First-principles data

KTiBr3 (space group P63/mmc)
functional: r2SCAN+rVV10
mass density: 3.72 g/cm³
formation energy with respect to competing phases: 9 meV atom⁻¹
cohesion energy: 3.66 eV/atom

MnFeO3(OH) (space group P21)
functional: r2SCAN+U
net magnetic moment μ: 0.0 μ_B/atom

Cr3NbO8 (space group P21/c)
functional: r2SCAN+U
V/N: 10 Å^3/atom

Ba2Sr3Cl9 (space group C2)
functional: r2SCAN+rVV10
formation energy from the elements: -2.8 eV/atom

spinel MgIn2S4
functional: DFT (r2SCAN)
net magnetic moment μ: 0.0 μ_B/atom

CsGaCl4 (space group Cc)
functional: optB86b-vdW
theoretical VBM–CBM gap: 4.2 eV

vacancy-ordered double perovskite Cs2PtI6
functional: HSEsol
theoretical VBM–CBM gap: 1.2 eV
observed: optical gap = 1.3 eV (powder, UV-vis-NIR with integrating sphere)

kaolinite Al2Si2O5(OH)4
functional: an optimally tuned hybrid (PBE-based)
theoretical energy difference ΔEg between the smallest direct and fundamental band gaps using the optimally tuned (OT) hybrid: 0.09 eV
optimally tuned αSR: 41.0 %
spread Ω of the Wannier function used in the optimal tuning: 0.75 Å²